crystal, space group, case, functional, remark, result, lab value
LiFeP, #129, -, r2SCAN meta-GGA, -, maximum magnetic moment on an individual atom 2.37 Bohr magnetons; μ_0M 0.00 T; modulus of the electron spin polarization P(E_F) 0.00 %; energy by which FM order is favored over the best competing order -168 meV per magnetic atom, -
Mn3Al4, #71, -, r2SCAN meta-GGA, the magnetic order is undecided, maximum magnetic moment on an individual atom 3.39 Bohr magnetons; μ_0M 0.00 T; modulus of the electron spin polarization P(E_F) 0.00 %, -
LaMgGa, #189, -, HSEsol, -, formation enthalpy -0.57 eV atom⁻¹, -
BaIrAgH6, #216, -, DFT (PBEsol), -, formation enthalpy -0.33 eV atom⁻¹, -
NiGaGe, F-43m, -, "RPA on RPBE's orbitals, for r2SCAN's lowest face", -, surface energy in the random phase approximation 1.37 J/m2, -
In6WO12, #148, neutral O vacancy (V(O)), r2SCAN meta-GGA, -, change in net magnetic moment per vacancy 0.00 Bohr magnetons, -
HgAu2GeSeS3, Cm, -, r2SCAN meta-GGA, -, formation enthalpy -0.15 eV atom⁻¹, -
NaTlS3, #36, -, r2SCAN+rVV10, -, ρ 4.43 g/cm³; E_compound − E_competing phases 87 meV per atom; cohesive energy (E_coh) 3.02 eV atom⁻¹, -
β-CdP2, P43212, Cu on Cd's site, "r2SCAN, against HSE06's band edges", -, acceptor CTL w.r.t. VBM 0.15 eV; ionisation energy of the defect's deepest level with respect to the closer band edge 0.15 eV, -
Mg4ZnSe5, #160, -, G0W0 with spin-orbit coupling, -, theoretical energy gap 3.52 eV, -
Y6GaSe5, #12, (11-1) facet, r2SCAN meta-GGA, -, γ_surf 0.92 J/m2, -
Ca2InCl5, #63, -, HSE06 hybrid DFT, -, theoretical minimum vertical gap between the valence and conduction bands 4.83 eV, -
Mo3Mn3B4, #38, (001) facet, r2SCAN meta-GGA, -, γ_surf 3.03 J/m2, -
Sr2CoN2, I4/mmm, -, r2SCAN meta-GGA, -, maximum magnetic moment on an individual atom 2.06 Bohr magnetons; μ_0M 0.00 T; energy by which FM order is favored over the best competing order -11 meV per magnetic atom, -
Ga2SiSe, #122, neutral Ga vacancy (V(Ga)), r2SCAN+rVV10, -, change in net magnetic moment per vacancy 0.00 Bohr magnetons, -
Fe4Ni5, #123, (211) facet, r2SCAN meta-GGA, -, workfunction 4.32 eV, -
Zr5C3N2, #166, -, r2SCAN+rVV10, -, V/N 12.6 Å³/atom, -
AgPSe, #62, (100) facet, the study of adsorption in HSE06 (starting from r2SCAN's structures), -, hydrogen adsorption energy calculated with the HSE06 hybrid functional 0.73 eV, -
CaWO4, #13, -, r2SCAN meta-GGA, -, bulk modulus B_0 84 GPa, "CaWO4 (scheelite, I41/a): bulk modulus 77 GPa (powder, high-pressure X-ray diffraction)"
La2Ni2I, #194, -, r2SCAN+rVV10, -, magnetic moment 0.00 μB per atom, -
Cd31Be8TaTe40, #1, -, r2SCAN+rVV10, -, ρ 5.80 g/cm³; E_compound − E_competing phases 51 meV per atom; cohesive energy (E_coh) 2.71 eV atom⁻¹, -
Hf2BN, #63, -, r2SCAN meta-GGA, -, V/N 12.3 Å³/atom, -
LiCuMnO4, Imma, -, r2SCAN meta-GGA, -, formation enthalpy -1.64 eV atom⁻¹, -
Ti2VO5, #9, -, r2SCAN+U, -, formation enthalpy -3.02 eV atom⁻¹, -